First-principles data

At the PET-OMat-S+D3(BJ) (machine-learned potential) level, AlInN$_3$Y (No. 4) shows a bulk modulus B$_0$ of 142 GPa.
At the PET-OMAD-S+D3(BJ) (machine-learned potential) level, WMoS2Te2 (P-6m2) (-0.5% uniaxial strain along [0001]) shows a min. optical phonon freq. at Γ (imag. as negative) of 39.00 1/cm.
At the PBE+D3(BJ) level, CuPt-ordered GaInSb$_2$ (uniaxially strained by -1% along [0001]) shows a strain-induced change in total energy of 0.789 meV per atom and an applied uniaxial stress (σ > 0 for tension) of -0.775 GPa.
According to PET-MAD-S 1.6+D3(BJ) (machine-learned potential), LuAl3O6 (R3) (+0.8% uniaxial strain along [1-100]) has a volume per atom of 9 Å³ per atom.
According to r2SCAN meta-GGA, CdHgSe$_2$ (No. 115) (biaxial ε$_∥$ = +0.5%, (001) plane) has a volume per atom of 29 Å³ per atom.
According to PET-OMAD-S (machine-learned potential), lithium indium oxide (LiInO$_2$) (No. 166) (uniaxially strained by -0.75% along [0001]) has a min. optical phonon freq. at Γ (imag. as negative) of 136.3 1/cm.
According to r2SCAN meta-GGA, C$_2$SiW (No. 8) (biaxial ε$_∥$ = -0.8%, (001) plane) has a first-shell Si bond distance (max.) of 1.943 Å and an out-of-plane strain ε$_⊥$ for the (001) orientation of 0.433 %.
At the PET-OMat-S (machine-learned potential) level, Ga5AlP4As2 (P3m1) (-1.6% uniaxial strain along [11-20]) shows a strain-induced change in total energy of 1.826 meV per atom and an applied uniaxial stress (σ > 0 for tension) of -1.681 GPa.
According to r2SCAN+D3(BJ), W4SeS7 (Cm) (-1% biaxial strain in the (100) plane) (remark: doubtful) has a m$_e$* of 0.51 m_e.
According to DFT-LDA, Ge$_4$N$_4$OS (No. 8) has an orientationally averaged effective hole mass (harmonic average) of 2.157 m_e.
At the DFT (PBEsol) level, hcp ruthenium shows a density of 12.61 g/cm³, a mean NN distance of 2.630 Å, an a-axis length of 2.692 Å, a unit-cell parameter c of 4.243 Å and an average Ru-site bond length (12 nearest neighbors) of 2.661 Å. As measured, it has a density of 12.36 g/cm³ (298 K, X-ray) and a = 2.706, c = 4.282 Å (polycrystal, X-ray diffraction).
At the HSE06@PBE level, strontium stannate (SrSnO$_3$) (No. 148) shows a computed E$_{gap}$ of 4.5 eV. Measurements on SrSnO3 (Pnma) find an optical gap of 3.88 eV (298 K, direct allowed transition, undoped, UV-visible absorption).